## Sn2SSe [Pmc21]
DFT-LDA results
average volume per atom: 24.4 A^3/atom

## rhombohedral SiGe [R-3m, no. 166], +1.5% uniaxial strain along [0001]
GFN1-xTB (tight binding) results
average volume per atom: 23.4 A^3/atom

## orthorhombic TaWMo2P4 [Pmm2, no. 25], +1.6% biaxial strain in the (001) plane
PET-OMat-S (machine-learned potential) results
average volume per atom: 15.2 A^3/atom

## α-PbO
optB88-vdW results
average volume per atom: 21.5 A^3/atom
lab value: volume 19.67 Å³/atom (182 K, diffraction)

## tetragonal K3Ta2NbSe9 [P4/mmm, no. 123]
DFT (PBEsol) results
average volume per atom: 25.7 A^3/atom

## Pt2GeSi [P4mm]
DFT (PBE) results
average volume per atom: 15.8 A^3/atom

## tetragonal NiFe [P4mm, no. 99], -0.5% biaxial strain in the (001) plane
DFT (PBE) results
average volume per atom: 11.3 A^3/atom
lab value: unstrained NiFe (P4/mmm): volume 11.49 Å³/atom (diffraction)

## NiAl [R-3m], +1.6% uniaxial strain along [1-100]
DFT (PBEsol) results
average volume per atom: 12.3 A^3/atom
lab value: unstrained NiAl (Pm-3m): volume 11.96 Å³/atom (diffraction)